Simulation summary

compound; symmetry; case; method; calculated smallest valence-to-conduction band gap at the same k-point [eV]; experiment
Ba2Ca2O2SeTe; P3m1, no. 156; -; HISS; 3.269; -
AcCuOTe; P4/nmm; -1% biaxial strain in the (001) plane; TM; 1.135; -
LiBSiO4; I-4, no. 82; -; DD-RSH-CAM; 11.70; -
Sn3PtS6Se2; P3m1; -; TM; 1.542; -
w-boron monoarsenide; -; under 4 GPa pressure; DD-RSH-CAM; 3.127; BAs (zinc blende, F-43m) at ambient pressure: smallest direct gap = 4.12 eV (300 K, spectroscopic ellipsometry)
Ga2Al5P4Sb3; R3m; -; r²SCAN+rVV10; 0.181; -
Cs2Cd2SSe2; C2/m, no. 12; -; evGW@r²SCAN; 3.025; -
BaCdO2; P3121, no. 152; in the BaZnO2 lattice; PBEsol0; 4.100; -
Hg2Mg2Se3Te; P-4m2, no. 115; -; r²SCANh; 1.085; -
LiLaNI; R3m; -; r²SCAN0; 4.064; -
yttrium sulfide fluoride (YSF); Pnma, no. 62; -; hybrid DFT (HSE06); 4.483; -
Zn5S2Se2Te; R3m, no. 160; -; SG4; 0.284; -